DFT results

Cs2Y2MgCdSe6 [Amm2] was studied in r2SCAN+SOC, where its calculated band gap equals 2.74 eV.
Experimentally, GaAl2N3 (alloy, P63mc) has a band gap of 4.87 eV (film, optical transmittance and reflectance). GaAl₂N₃ [#9] was studied in HSE06, where its calculated band gap equals 4.59 eV.
Al₂PAs [#156] (+2.4% (0001) biaxial strain) was studied in TASK, where its calculated band gap equals 2.71 eV.
CoZnI3Br [P1] was studied in HSE06+D3(BJ), where its calculated band gap equals 3.10 eV.
When SiO2 (P3221) is measured, the band gap is 9.0 eV (quartz, approximate). Within HSE06, quartz (silicon(IV) oxide) [#154] is found to have a calculated band gap of 7.80 eV.
In experiments on unstrained TaP (I41md), the band gap is 0 eV (metallic, no gap). Within LDA, TaP (tantalum monophosphide) [#109] (-0.8% uniaxial strain parallel to [110]) is found to have a calculated band gap of 0.00 eV.
Lu₂S₂BrI [#25] was studied in LDA, where its calculated band gap equals 2.10 eV.
Ba3Fe2PbS9 [P-3m1] was studied in HSE06, where its calculated band gap equals 0.00 eV.